## Tl2CdO2 (space group R-3m)
r²SCAN results
V/N: 19.2 A^3/atom

## Hg2Zn2Ti9N8 (space group P-3m1)
r²SCAN results
V/N: 11.6 A^3/atom

## Hg6InAs3Se12 (space group R3m)
r2SCAN+rVV10 results
V/N: 31.6 A^3/atom

## Al3VO6 (space group C2/c)
r2SCAN+U results
V/N: 9.9 A^3/atom

## Rh7Pt3Sn2 (space group P-3m1)
r²SCAN results
V/N: 15.1 A^3/atom

## SnSiO3 (space group P2/c)
r²SCAN results
V/N: 13.3 A^3/atom

## TlIn5GaO9F3 (space group P1)
r2SCAN+rVV10 results
V/N: 12.3 A^3/atom

## LiHo3Se4 (space group I4/mmm)
r²SCAN results
V/N: 22.8 A^3/atom

## Sr5RuO8 (space group Pbam)
GGA-PBEsol results
V/N: 15.0 A^3/atom

## Ni2TlP2 (space group I4/mmm)
r²SCAN results
V/N: 18.3 A^3/atom

## Cd4Ni3O10 (space group P2_1/c)
r²SCAN results
V/N: 11.0 A^3/atom

## half-Heusler LiMgSb (space group F-43m)
r2SCAN+rVV10 results
V/N: 23.9 A^3/atom

## rhenium(VII) oxide (Re2O7) (space group R-3)
r²SCAN results
V/N: 15.8 A^3/atom
experiment: Re2O7 (P212121): volume = 14.38 Å³/atom (diffraction)

## Mg3Be8Al6Si2N16 (space group P-3m1)
r²SCAN results
V/N: 8.9 A^3/atom

## Li4MgPd4Al (space group Cmmm)
r²SCAN results
V/N: 14.6 A^3/atom

## Sm2CoHfO6 (space group P21/c)
r2SCAN+U+rVV10 results
V/N: 12.5 A^3/atom

## YIrAl2 (space group Cmcm)
r²SCAN results
V/N: 19.1 A^3/atom

## huebnerite manganese tungstate
HSE06 results
V/N: 11.6 A^3/atom
experiment: volume = 11.53 Å³/atom (diffraction)

## Bi2Si2O7 (space group Aea2)
r²SCAN results
V/N: 14.4 A^3/atom

## AlReO4 (space group C2/m)
r²SCAN results
V/N: 9.7 A^3/atom

## B2SO6 (space group P21/c)
r²SCAN results
V/N: 11.3 A^3/atom

## Gd4TiO4Se4 (space group C2/m)
r²SCAN results
V/N: 19.7 A^3/atom
experiment: volume = 19.56 Å³/atom (diffraction)

## Zn5In2Sn5N12 (space group Cm)
r2SCAN+rVV10 results
V/N: 13.7 A^3/atom

## potassium triiodide (KI3) (space group Cmcm)
r2SCAN+rVV10 results
V/N: 43.4 A^3/atom